At the DFT-PBEsol level, trigonal YSc2N3 (P-3m1) (remark: doubtful) shows a shear modulus (Hill average) of 145.4 GPa, a Young's modulus (Hill average) of 349.1 GPa, an elastic constant C11 of 385.6 GPa, an elastic constant C12 of 99.19 GPa, an elastic constant C13 of 95.52 GPa and an elastic constant C33 of 396.4 GPa.
At the DFT-PBE level, hexagonal Tb2Fe9Ni3As7 (P-6) shows a formation energy of -0.4 eV/atom.
Experimentally, LaOI (P4/nmm) has a volume of 26.12 Å³/atom (diffraction). At the SevenNet-0 (machine-learned potential) level, tetragonal LaOI (P4/nmm) shows a volume of 28 Å³/atom.
At the DFT-PBEsol level, tetragonal Zr3Ti3In2C2 (P-4m2) (+0.75% isotropic strain within the (001) plane) shows a volume of 17 Å³/atom.
At the GFN1-xTB (tight binding) level, Co3NiSi8 (C2/m) (+1% uniaxial strain along [100]) shows a volume of 14 Å³/atom.
In experiments on unstrained Ag2O (Pn-3m), the highest zone-centre phonon is 540 cm⁻¹ (powder, 300 K, far-infrared absorption). According to DFT-PBEsol, cubic Ag2O (uniaxial [110] strain of +1.5%, laterally clamped) (remark: without LO-TO splitting) has a highest zone-center phonon frequency of 555 cm-1.
At the Vashishta (force field) level, high quartz (SiO2) (uniaxially strained by -0.5% along [0001]) shows a lowest optical phonon at the zone centre (negative if imaginary) of -102.4 cm⁻¹.
At the MACE-MPA-0 (machine-learned potential) level, In3GaPSb3 (Pmm2) (+2.25% biaxial strain in the (001) plane) shows a volume of 32 Å³/atom.